Calculated properties

With PET-MAD-S 1.6 (machine-learned potential), we obtain for NaInHfF6 in P312 (+3% biaxial strain in the (10-10) plane) an energy difference ΔE with respect to the unstrained lattice of 2.596 meV/atom and an average in-plane normal stress (+ tensile, − compressive) of 0.714 GPa. Calculations on Sn4Zn4Se7Te in P3m1 with DFT (PBEsol) yield a V/N of 28.6 A^3/atom. Calculations on V2Pt2Se5Te3 in P3m1 with DFT-LDA yield a magnetic moment of 0.21 Bohr magnetons per atom. With r2SCAN meta-GGA, we obtain for ordered Cd0.25Zn0.75O in R-3m (+2% biaxial (0001) strain at constant perpendicular cell length) a computed lowest direct bandgap of 0.790 eV. In experiments on Cd0.25Zn0.75O (alloy, P63mc), the band gap is 2.46 eV (film, near-band-edge luminescence). With HSE06 hybrid DFT, we obtain for Zn4SSe2Te in I-42m a computed lowest direct bandgap of 2.338 eV and a harmonic mean of the directional hole effective masses of 0.358 mₑ. Calculations on MgAl2GeO6 in R-3 with TASK yield an effective mass of electrons of 0.55 mₑ. Calculations on lead zirconium oxide (PbZrO3) in Amm2 (uniaxially strained by -0.75% along [001]) with CHGNet 0.3.0+D3(BJ) (machine-learned potential) yield an energy difference ΔE with respect to the unstrained lattice of 0.229 meV/atom and a uniaxial tensile stress (negative in compression) of -0.647 GPa. Calculations on LiNaAl2Se4 in I-42m with HSE06 hybrid DFT yield a computed Eg of 2.85 eV.